Simulation summary

Compound	Space group	System	Method	Remark	Result	lab value
LaNiO3	R-3c	-	optB88-vdW	-	mean density of states in a window of roughly ±0.4 eV centred on EF 0.346 states/eV per atom; spin polarization around the Fermi energy -8.70 %; largest local magnetic moment (spin contribution) 0.213 μ_B	-
LuSc3In4	I4/mmm	-	WC	-	mean density of states in a window of roughly ±0.4 eV centred on EF 0.860 states/eV per atom	-
Ti6RuAlC4	P-6m2	-	DFT (PBEsol)	-	mean density of states in a window of roughly ±0.4 eV centred on EF 0.392 states/eV per atom; G_VRH 112.1 GPa; Young's modulus (Voigt–Reuss–Hill average) 282.4 GPa; elastic constant C11 398.3 GPa; elastic constant C12 98.94 GPa; elastic constant C13 100.7 GPa	-
V3Cu2	I4/mmm	-	r2SCAN meta-GGA	-	mean density of states in a window of roughly ±0.4 eV centred on EF 0.722 states/eV per atom; highest zone-center phonon frequency of the computed cell 317.5 1/cm	-
Mn2RuAl2Ga	I4mm	-	DFT (PBEsol)	-	mean density of states in a window of roughly ±0.4 eV centred on EF 0.769 states/eV per atom; spin polarization around the Fermi energy -54.60 %; highest zone-center phonon frequency of the computed cell 351.8 1/cm; largest local magnetic moment (spin contribution) 2.131 μ_B	-
Mg3Pt6Co2Ni	C2/m	-	DFT (PBEsol)	-	mean density of states in a window of roughly ±0.4 eV centred on EF 0.863 states/eV per atom; spin polarization around the Fermi energy -40.80 %; G_VRH 82.57 GPa; Young's modulus (Voigt–Reuss–Hill average) 215.7 GPa; highest zone-center phonon frequency of the computed cell 368.5 1/cm; largest local magnetic moment (spin contribution) 1.827 μ_B	-
Ca2RuIrGaSi	Pmm2	-	HSE06 hybrid DFT	-	mean density of states in a window of roughly ±0.4 eV centred on EF 0.224 states/eV per atom; highest zone-center phonon frequency of the computed cell 400.6 1/cm; enthalpy of mixing ΔH_mix from the P4mm end members Ca2Ir2GaSi and Ca2Ru2GaSi -26.99 meV per atom	-
La3HfSc2Ga6	Cmmm	-	revTPSS	-	mean density of states in a window of roughly ±0.4 eV centred on EF 0.667 states/eV per atom	-
FeVO4	F222	-	DFT (PBEsol)	-	mean density of states in a window of roughly ±0.4 eV centred on EF 0.319 states/eV per atom; highest zone-center phonon frequency of the computed cell 807.8 1/cm; largest local magnetic moment (spin contribution) 3.196 μ_B	FeVO4 (P-1): ordered moment 4.51 μB (for Fe, the largest of three sites, along the ellipse's major axis, at 2 K, by neutron diffraction)
Zn2Al	Cmcm	-	DFT (PBEsol)	-	mean density of states in a window of roughly ±0.4 eV centred on EF 0.290 states/eV per atom; highest zone-center phonon frequency of the computed cell 332.3 1/cm	-
PdAl2	Fm-3m	-	DFT-LDA	doubtful	mean density of states in a window of roughly ±0.4 eV centred on EF 0.333 states/eV per atom	-
Nb5Rh	P2/m	-	DFT-LDA	-	mean density of states in a window of roughly ±0.4 eV centred on EF 0.872 states/eV per atom	-
LaAu2Zn2	Fmmm	-	WC	-	mean density of states in a window of roughly ±0.4 eV centred on EF 0.572 states/eV per atom	-
Ta2NbSnS8	Pmm2	cell parameters taken from Ta2NbVS8	TM	-	mean density of states in a window of roughly ±0.4 eV centred on EF 0.498 states/eV per atom	-
CrC4	Pnnm	cell parameters taken from CrB4	r2SCAN meta-GGA	-	mean density of states in a window of roughly ±0.4 eV centred on EF 0.372 states/eV per atom; highest zone-center phonon frequency of the computed cell 1464 1/cm	-
CrCu4	C2/m	-	r2SCAN+rVV10	-	mean density of states in a window of roughly ±0.4 eV centred on EF 0.617 states/eV per atom	-